First-principles data

Calculations on tetragonal GeSi₃ in P-4m2 (+1.5% biaxial strain in the (100) plane) with PBE yield a volume of 22 Å³/atom. With PBE+D4, we obtain for B2 AuZn in Pm-3m (+4.5% shear strain between [001] and [110]) a density of states within about 0.2 eV of the Fermi level of 0.237 states/eV per atom, a mean Fermi velocity of 14.95 10⁵ m/s, an energy relative to the unstrained cell of 6.590 meV/atom and a shear stress of 2.861 GPa. With LDA, we obtain for orthorhombic Cu₆AlSi in Pmm2 a density of states within about 0.2 eV of the Fermi level of 0.262 states/eV per atom. With PBE, we obtain for La3FeAl2O9 in P4/mmm a density of states within about 0.4 eV of the Fermi level of 0.189 states/eV per atom and a spin polarisation near the Fermi level of -59.28 %. With PBE, we obtain for rhombohedral YCrO₃ in R-3c a volume of 11 Å³/atom. Calculations on orthorhombic Ag₅Cl₃I₂ in Immm (+2% biaxial strain in the (001) plane) with PBEsol yield a calculated smallest direct gap of 0.538 eV. With LDA, we obtain for α-quartz SiO₂ in P3₂21 (+1.6% biaxial strain in the (0001) plane) an energy relative to the unstrained cell of 1.287 meV/atom and a mean in-plane stress, positive in tension of 1.282 GPa. Measurements on NiTi (P21/m) find a band gap of 0 eV (martensite, metallic, no gap). Calculations on NiTi in P21/m with PBE yield a calculated band gap of 0.0 eV. Calculations on KLi6BiO6 in R-3m with PBE+D4 yield a mean electron effective mass of 0.49 m_e. With rigid-ion Morse (force field), we obtain for tetragonal MgZnO₂ in P4/mmm (-1.5% uniaxial strain along [110]) a volume of 9 Å³/atom. Calculations on GeSiO4 in C2221 (+1% biaxial strain in the (010) plane) with PBEsol yield a longest distance from Si to its first shell of neighbours of 1.630 Å and a strain normal to the (010) plane of -0.239 %. Calculations on tetragonal ZrNiSi₂ in P4/mmm (on the lattice of TiNiSi2) with LAK yield a net magnetic moment of 0.0 μB/atom. With PBEsol, we obtain for Pd4Co2Si3 in Amm2 (spins alternating (010) planes) a volume of 13 Å³/atom. Calculations on Ca3LaTaAl3O12 in Amm2 with PW91 (remark: doubtful: it includes the strain energy of another functional's geometry) yield a formation energy of -3.0 eV/atom. With PBE, we obtain for orthorhombic Mg₆LaPt in Amm2 (at 1.5 GPa) a lattice constant a of 4.613 Å, a lattice constant b of 6.075 Å, a lattice constant c of 13.11 Å, a density of 4.338 g/cm³, a mean distance to the nearest neighbour of 2.922 Å and a mean distance from the Pt site to its 10 nearest neighbours of 2.963 Å. With PBEsol, we obtain for monoclinic Nb₃CoNi₄Si₄ in Pm a mean distance from the Nb site to its first shell of neighbours of 2.831 Å. With SCAN, we obtain for tetragonal NbAs in I4₁md (remark: doubtful: it includes the strain energy of another functional's geometry) a formation energy of -0.8 eV/atom. With PET-OMat-S (machine-learned potential), we obtain for AgInSSe in Cc a bulk modulus of 47 GPa. With revPBE, we obtain for tetragonal La₂TiBiO₆ in P4/mmm (remark: doubtful) a density of states within about 0.2 eV of the Fermi level of 0.487 states/eV per atom. Calculations on monoclinic SiCO₄ in P2 with SevenNet-0 (machine-learned potential) yield a lowest optical phonon at the zone centre (negative if imaginary) of 89.56 cm⁻¹. Calculations on orthorhombic B₄NP₂As in Amm2 (at 12 GPa) with PBEsol yield a longest distance from As to its first shell of neighbours of 1.992 Å and a change in volume of -5.850 %. Calculations on trigonal CdHgSeTe in P3m1 (-1.5% uniaxial strain along [0001], other dimensions held) with Stillinger-Weber (force field) yield an energy relative to the unstrained cell of 1.787 meV/atom and a uniaxial stress, positive in tension of -1.248 GPa. With PBEsol, we obtain for tetragonal CaPbTi₂O₆ in P4mm a mean electron effective mass of 0.70 m_e. With EAM (force field), we obtain for rhombohedral Co₂PdNi₄ in R-3m (+1.2% biaxial strain in the (0001) plane) a volume of 12 Å³/atom. Calculations on hexagonal Na₂LiSbO₄ in P-6m2 (-0.5% biaxial strain in the (0001) plane) with PBEsol yield an energy relative to the unstrained cell of 0.472 meV/atom and a mean in-plane stress, positive in tension of -0.963 GPa. Calculations on Li2NiZrO4 in C2/m with LDA yield a largest spin moment on one atom of 1.494 μB. Calculations on tetragonal HfSn₃O₈ in P-4m2 with PBEsol yield a lowest optical phonon at the zone centre (negative if imaginary) of -51.25 cm⁻¹ and a mean electronic relative permittivity of 5.354. With LDA, we obtain for hexagonal Al₂NBr in P-6m2 a formation energy of -0.7 eV/atom. Calculations on orthorhombic AgCu₅Sn₂ in Pmm2 (+1.6% biaxial strain in the (001) plane, other dimensions held) with r²SCAN (remark: doubtful: the k-mesh, or the interpolation on it, may be too coarse) yield an energy relative to the unstrained cell of 5.808 meV/atom. With PBE+D3(BJ), we obtain for monoclinic Sc₃SbSe₃Te₃ in Pm (remark: without LO-TO splitting) a highest zone-center phonon frequency of 267 cm-1. Calculations on trigonal Ag₄ClI₃ in P3m1 (+2% uniaxial strain along [11-20], other dimensions held) with PBE+D3(BJ) yield a mean distance to the nearest neighbour of 2.786 Å, a shortest distance from Cl to its first shell of neighbours of 2.635 Å and a longest distance from Cl to its first shell of neighbours of 2.713 Å. Measurements on Ni (Fm-3m) find a volume of 10.94 Å³/atom (293 K, diffraction). Calculations on hcp Ni (started as hcp) with PBEsol yield a volume of 10 Å³/atom.